La₂Ni₂In (space group P4/mbm, #127) was studied in DFT (LDA), where its V/N equals 21.0 Å^3/atom. Within DFT-r2SCAN, LiTiRhSn (space group F4̄3m, #216) is found to have a V/N of 15.4 Å^3/atom. Within AM05, W₄GaGeC₂ (space group P6̄m2, #187) is found to have a V/N of 13.1 Å^3/atom. Within SG4, BeCd₃S₂Te₂ (space group R3m, #160) is found to have a V/N of 26.2 Å^3/atom. Ag₂Al₅ (space group C2/m, #12) was studied in DFT-r2SCAN, where its V/N equals 16.2 Å^3/atom. ordered NbMo₂.₅W₂.₅ (space group P2/c, #13) (under biaxial strain of -0.5% in the (001) plane) was studied in HISS, where its V/N equals 15.7 Å^3/atom. Within GFN1-xTB (tight binding), Nb8Ru (space group I4/mmm) is found to have a V/N of 18.3 Å^3/atom. NbW₂MoS₈ (space group P3m1, #156) (+2.4% axial strain in the [11̄00] direction) was studied in rVV10, where its V/N equals 19.2 Å^3/atom. Within MACE-MPA-0 (machine-learned potential), rock-salt indium antimonide (space group Fm3̄m, #225) (at p = 1 GPa) is found to have a V/N of 28.0 Å^3/atom. When InSb (F-43m) at ambient pressure is measured, the volume is 33.98 Å³/atom (diffraction). ordered Ga₀.₅Al₀.₅P₀.₅Sb₀.₅ (space group P4̄m2, #115) was studied in WC, where its V/N equals 24.4 Å^3/atom. Within DFT-r2SCAN, D03-ordered triiron aluminide (remark: doubtful) is found to have a V/N of 12.1 Å^3/atom. Within PET-OMat-S (machine-learned potential), Mn₃Fe (space group P6₃/mmc, #194) is found to have a V/N of 10.7 Å^3/atom. CuAlF₄ (space group P4̄3m, #215) (at p = 6 GPa) was studied in DFT-PBEsol, where its V/N equals 12.5 Å^3/atom. Ta₂W₃Sn (space group Cmmm, #65) was studied in DFT-PBEsol, where its V/N equals 16.9 Å^3/atom. NiTaF6 (space group P4/mmm) (P4/mmm order with 67% unlike pairs) was studied in DFT-r2SCAN (remark: doubtful), where its V/N equals 15.8 Å^3/atom. Mn₂CoGa₃ (space group P4/mmm, #123) was studied in DFT-PBEsol, where its V/N equals 12.4 Å^3/atom. Pb₄CdS₃Se₂ (space group I4/mmm, #139) (+2.4% axial strain in the [001] direction) was studied in DFT-PBEsol, where its V/N equals 26.4 Å^3/atom. In2Ge2Te7 (space group Fd-3m) was studied in DFT-PBEsol, where its V/N equals 31.0 Å^3/atom. Within vdW-DF-cx, La2Ag3Pd (space group Pmm2) is found to have a V/N of 23.2 Å^3/atom. Within SevenNet-0 (machine-learned potential), SmMn2Ga2 (space group I4/mmm) (remark: not the ground state) is found to have a V/N of 17.9 Å^3/atom. Sc₂InB₂N₅ (space group P1̄, #2) was studied in SevenNet-l3i5+D3(BJ) (machine-learned potential), where its V/N equals 10.5 Å^3/atom. LiLuRhSb (space group F4̄3m, #216) was studied in r2SCAN+rVV10, where its V/N equals 17.3 Å^3/atom. Within r2SCAN+rVV10, ZrPt₂Se₄Te₂ (space group P3m1, #156) is found to have a V/N of 24.0 Å^3/atom. Sc10Bi5Sb3Te2 (space group Amm2) was studied in DFT-r2SCAN, where its V/N equals 26.4 Å^3/atom. Within PET-OMAD-S (machine-learned potential), Pt₃Ag₇ (space group C2/m, #12) (under biaxial strain of +1.5% in the (001) plane) is found to have a V/N of 16.2 Å^3/atom. Within DFT-r2SCAN, Ga₄Al₃N₂As₅ (space group R3m, #160) is found to have a V/N of 19.2 Å^3/atom. Ce₂CoIr₃B₄C₂ (space group C222, #21) was studied in DFT-PBEsol, where its V/N equals 12.1 Å^3/atom. Within DFT-PBEsol, Hf₂Mn₃Fe (space group R3̄m, #166) is found to have a V/N of 13.5 Å^3/atom. Within DFT-PBEsol, MgCdHgS₃ (space group Imm2, #44) is found to have a V/N of 24.2 Å^3/atom. Within SevenNet-0 (machine-learned potential), Sr2ZnNSb (space group P21/m) is found to have a V/N of 25.5 Å^3/atom. Within DFT-HSE06, Hf4GaO8 (space group F-43m) (-1.5% biaxial strain in the (001) plane) (remark: doubtful: the cells may be in different spin or electronic states, so their differences needn't come from the stated change) is found to have a V/N of 15.0 Å^3/atom. Within rVV10, ordered PtSe₁.₇₅Te₀.₂₅ (space group P3m1, #156) is found to have a V/N of 22.3 Å^3/atom.